Within r2SCAN+rVV10, tellurium (C2/m) (remark: doubtful) is found to have a DOS within ~0.2 eV of E$_{F}$ of 0.159 states/eV per atom.
ordered Hf$_{0.25}$Zr$_{0.75}$N (R-3m) was studied in PET-MAD-S 1.6 (machine-learned potential), where its bulk modulus K equals 211 GPa.
Within DFT (PBE), SbAlPAs (Pmm2) (at 1 gigapascals) is found to have a lattice parameter a of 3.957 Å, a mass per unit volume of 4.021 g/cc, an average distance from each atom to its closest neighbor of 2.482 Å and a mean distance d$_{avg}$ of the 4 nearest atoms from the Sb site of 2.733 Å.
Within PET-OMat-S+D3(BJ) (machine-learned potential), BiSn$_{2}$ScO$_{6}$ (Imm2) (ε$_{biax}$ = -4.5% in the (001) plane, all other strains zero) is found to have an E$_{strained}$ − E$_{unstrained}$ of 51.10 meV per atom and an average of the two in-plane principal stresses (tension taken as positive) of -13.62 GPa.
When SrAg2Si2 (I4/mmm) is measured, the volume is 20.11 Å³/atom (diffraction). SrAg2Si2 (I4/mmm) was studied in MACE-MPA-0 (machine-learned potential), where its volume per atom equals 20.8 Å3/atom.
CdPdY (F-43m) was studied in DFT (PBE), where its mass per unit volume equals 6.871 g/cc, its average distance from each atom to its closest neighbor equals 2.891 Å, its lattice parameter a equals 6.676 Å and its mean distance d$_{avg}$ of the 4 nearest atoms from the Cd site equals 2.891 Å.
AlBN$_{2}$ (P3m1) (ε_[11-20] = -3%, uniaxial) was studied in PBEsol+D3(BJ), where its computed lowest direct bandgap equals 4.967 eV.
Al$_{4}$Cu$_{2}$W$_{3}$ (C222) was studied in MACE-MPA-0 (machine-learned potential) (remark: without LO-TO splitting), where its maximum zone-center phonon frequency (no LO-TO splitting) equals 353 1/cm.
InBi$_{3}$S$_{3}$Se$_{3}$ (R3m) (+2% (001) biaxial strain) was studied in revPBE+D3(BJ), where its computed lowest direct bandgap equals 0.373 eV.
Li4YNbO6 (C2) was studied in DFT (PBEsol), where its mass per unit volume equals 4.194 g/cc, its average distance from each atom to its closest neighbor equals 2.041 Å, its lattice parameter a equals 5.267 Å, its lattice constant b equals 9.159 Å, its lattice parameter c equals 5.357 Å and its angle between the a and c axes of the conventional cell equals 110.5 °.
MnHgSeTe (P3m1) was studied in MACE-MPA-0 (machine-learned potential), where its E$_{f}$ equals -0.26 eV per atom.
Within EAM (force field), Ta$_{3}$W$_{4}$ (C2/m) is found to have a volume per atom of 16.6 Å3/atom.
Within DFT (PBE), CuScS$_{2}$ (P3m1) (at 3 gigapascals) is found to have a volume change of -3.236 %.
Within MEAM (force field), PtMo (P-6m2) is found to have a lowest optical phonon frequency at Γ (imaginary shown as negative) of 88.90 1/cm.
ReMoS$_{3}$Se (P-6m2) was studied in PBE+D3(BJ), where its E$_{f}$ equals -0.63 eV per atom.
Within DFT (PBE), FeScBi$_{2}$O$_{6}$ (Cm) (remark: doubtful) is found to have an electron band mass of 2.93 mₑ.